Calculated properties

Within r2SCAN meta-GGA, FeAlB4 (P6/mmm) is found to have an incompressibility of 201 GPa.

Within r2SCAN meta-GGA, K3Na2Hf3Ti4Te14 (P-3m1) is found to have a theoretical E_gap of 0.00 eV.

CdTiN2 (Pna21) was studied in r2SCAN meta-GGA, where its volume per atom equals 13.9 Å3/atom.

Within r2SCAN meta-GGA, FeNi3 (I4/mmm) is found to have a volume per atom of 10.8 Å3/atom. When FeNi3 (Pm-3m) is measured, the volume is 11.14 Å³/atom (diffraction).

Within r2SCAN meta-GGA, La3AgO5 (C2/m) is found to have a ΔH_f of -3.07 eV atom⁻¹.

Within r2SCAN+rVV10, InGeSb (P3) (remark: the magnetic order is undecided) is found to have a magnetization M of 0.01 μB per atom.

Hf2TiO5 (P-1) was studied in r2SCAN+U, where its volume per atom equals 12.2 Å3/atom.

Na6Mn2GaO3F7 (P3m1) was studied in r2SCAN+U, where its magnetization M equals 0.00 μB per atom.

Within r2SCAN meta-GGA, MnTcO3 (Pnma) is found to have a largest atomic magnetic moment of 4.08 Bohr magnetons, a volume magnetization μ_0M of 0.00 T and an energy of the lowest non-ferromagnetic order relative to the ferromagnetic state of -182 meV per magnetic atom.

ZrTi3CrMn3Fe4 (Pm) was studied in r2SCAN meta-GGA, where its volume per atom equals 14.1 Å3/atom.

Within r2SCAN meta-GGA, Sr3LaFe4Zn4As8 (P4mm) is found to have a magnetization M of 0.00 μB per atom.

Tc3Mn4Os (Pm) was studied in r2SCAN meta-GGA, where its incompressibility equals 185 GPa.

Within r2SCAN+rVV10, IrZn2Sb (Cmc21) is found to have a ΔH_f of -0.20 eV atom⁻¹.

Within r2SCAN meta-GGA, Mn2Pd2B (P4/mmm) is found to have a volume per atom of 13.6 Å3/atom.

Within r2SCAN meta-GGA, ScMn4Ga8 (I4/mmm) (remark: the magnetic order is undecided) is found to have a largest atomic magnetic moment of 2.74 Bohr magnetons, a volume magnetization μ_0M of 0.60 T, an unsigned degree of spin polarisation at E_F of 37 % and an energy of the lowest non-ferromagnetic order relative to the ferromagnetic state of 4 meV per magnetic atom.

Cu3PtO4 (Pmna) was studied in r2SCAN+U+rVV10, where its magnetization M equals 0.00 μB per atom.

Within r2SCAN meta-GGA, Mn3As4 (C2/m) is found to have a magnetization M of 1.32 μB per atom.

The (111) surface of Hf3Ni8Zn5 (Pm-3m) (no spin) was studied in DFT (PBEsol), where its surface energy per unit area equals 2.14 J m⁻².

The (100) surface plane of BaSb2Te4 (Pnma) was studied in r2SCAN meta-GGA, where its ionization potential (IP) equals 4.40 eV.

Within r2SCAN+U+rVV10, FeTa3O6F6 (P21/c) is found to have a ΔH_f of -3.12 eV atom⁻¹.

Within r2SCAN+rVV10, Er(OH)Se (P3m1) is found to have a calculated density of 7.70 g cm⁻³.

VI3 (P42/m) was studied in a test of r2SCAN+U+rVV10's magnetic order (no splitting calculated) (remark: not an altermagnet), where its HSE06-calculated average altermagnetic (AM) splitting of opposite-spin bands equals 0.000 eV.

Within r2SCAN+rVV10, KNaBa2S3 (R3m) is found to have an incompressibility of 31 GPa.

Within r2SCAN meta-GGA, Mn4GeSe2 (C2/m) is found to have a shear modulus G of 17 GPa and an E of 42 GPa.